First-principles data

| Crystal | Symmetry | Case | Functional | Remark | Result | experimental value |
|---|---|---|---|---|---|---|
| C12H12Cl4AuN2 | P-1 | at p = 1 GPa | r2SCAN+D3(BJ) | - | volume 11.0 Å³ per atom | - |
| Al6Ga2Mn | P-62m | -2% strain applied along the [0001] axis | HSE06 | - | volume 15.4 Å³ per atom | - |
| AlLuPd | Pnma | -1.5% strain applied along the [001] axis | HSE06 | - | volume 19.0 Å³ per atom | - |
| InTaO4 (indium orthotantalate) | Cmcm | (001) biaxial strain, ε∥ = -2.4%, ε⊥ = 0 | r2SCAN | - | calculated band gap 3.65 eV | - |
| Cs2FeI6Na | P-3m1 | - | PET-OMat-S (machine-learned potential) | - | lowest optical phonon at the zone centre (negative if imaginary) 19.45 cm⁻¹ | - |
| CGeSi4Sn2 | P1 | Cm-ordered, unlike-pair fraction 100% | PBEsol | - | volume 20.5 Å³ per atom | - |
| AuBa2In7 | P-4m2 | - | MS0 | doubtful | density of states within about 0.2 eV of the Fermi level 0.331 states/eV per atom | - |
| perovskite O3ScV | - | - | HSE06 | - | longest distance from O to its first shell of neighbours 2.398 Å | - |
| AuRuTi4 | P4/mmm | +2.4% strain applied along the [001] axis | r2SCAN | - | density of states within about 0.2 eV of the Fermi level 0.527 states/eV per atom; uniaxial stress, positive in tension 3.042 GPa | - |
| AuCo4Ta | F-43m | - | HSE06 | doubtful | lowest optical phonon at the zone centre (negative if imaginary) -195.1 cm⁻¹ | - |
| Na2SeO4 (disodium selenate) | Cmcm | +1.5% strain applied along the [010] axis | r2SCAN | - | volume 13.8 Å³ per atom | unstrained Na2SeO4 (Fddd): volume 13.94 Å³/atom (diffraction) |
| NiW | Pmma | - | PBEsol | - | density 15.60 g/cm³; mean distance to the nearest neighbour 2.585 Å; lattice constant a 4.252 Å; lattice constant b 2.631 Å; lattice constant c 4.615 Å; mean distance from the Ni site to its 12 nearest neighbours 2.625 Å | - |
| Mn2Mo3Ni3Pt2 | P4/mmm | - | vdW-DF-cx | - | magnetic moment 0.74 μB per atom | - |
| LaGdO3 | P2/c | - | HISS | - | electron effective mass 1.02 electron masses | - |
| Sc2InAlN4 | P4mm | - | PET-OMat-S (machine-learned potential) | without LO-TO splitting | highest zone-center phonon 725 cm⁻¹ | - |
| NSnZr3 | Cmcm | - | HISS | - | calculated band gap 0.00 eV | - |